Computed values

O$_4$SiTi (F$\bar{4}$3m) by PBE (remark: doubtful) -> orientationally averaged effective hole mass (harmonic average) 1.666 mₑ
zinc-blende BP (F-43m) by PBEsol -> atomic volume 11.6 Å³ per atom; vs measured: volume = 11.68 Å³/atom (diffraction)